Calculated properties

With hybrid DFT (HSE06), we obtain for trigonal SrSi$_4$O$_9$ (P321) a net magnetization of 0.0 Bohr magnetons per atom.
With r2SCAN+rVV10, we obtain for orthorhombic Cu$_2$SiTe$_3$ (Cmc2$_1$) a volumetric mass density of 5.81 g cm⁻³, an energy above the lowest-energy combination of other phases of 29 meV/atom and a cohesive energy per atom of 3.51 eV per atom. Experimentally, Cu2SiTe3 (phase not stated) has a density of 5.47 g/cm³.
With DFT (r2SCAN), we obtain for the rhombohedral W$_6$Mo (70$\bar{7}$1) surface (R$\bar{3}$) a work function φ of 4.3 eV.
Calculations on Lu2CoGe2 (C2/m) with DFT (r2SCAN) yield a shear elastic modulus of 66 GPa and a Young's modulus of 163 GPa.
With hybrid DFT (HSE06), we obtain for monoclinic Ag$_2$HgSiSe$_2$S$_2$ (C2) a calculated E$_{gap}$ of 1.2 eV.
With DFT (r2SCAN), we obtain for A15 Nb3Al (Pm-3n) a volumetric mass density of 7.30 g cm⁻³, an energy above the lowest-energy combination of other phases of 38 meV/atom and an electronic density of states at the Fermi level N(E$_F$) of 1.65 per eV per atom. When Nb3Al (Pm-3n) is measured, the density is 7.3 g/cm³ (A15).
Calculations on the orthorhombic Sc$_3$Co$_2$Ge$_3$ (010) surface (Cmcm) with r2SCAN+rVV10 yield a γ$_{surf}$ of 1.4 J/m².
With DFT (r2SCAN), we obtain for the cubic Mn$_7$Fe (411) surface (Im$\bar{3}$m) a γ$_{surf}$ of 1.9 J/m².
Calculations on 2H-CuAlO2 (P63/mmc) with r2SCANh yield an atomic volume of 10 Å^3/atom. As measured, it has a volume of 9.99 Å³/atom (diffraction).
Calculations on monoclinic V$_6$GeC$_3$ (P2$_1$/m) with DFT (r2SCAN) yield a middle principal plasma frequency normalised by the highest of 0.86, an α$_{sol}$ (flat surface) of 42 %, a T$_{vis}$ (daylight, 10 nm thick film) of 22 %, a quasi-static Q$_{LSPR}$ (−ε$_1$/ε$_2$) at 633 nm of 0.03, a R(633 nm) of 57 % and a polarization-dependent reflectance difference (633 nm) of 2 points.
With r2SCAN's bands fitted to HSE06's (with spin-orbit coupling), we obtain for hexagonal K$_3$Sb (P6$_3$/mmc) a HSE06 band gap of the underlying bands, including spin–orbit coupling of 1.01 eV.
Calculations on AgZn2InSe4 (I-42m) (temperature: 300) with DFT-PBEsol yield a κ$_L$ along the c axis at 300 K from the phonon BTE with PBEsol of 2.92 W/m·K.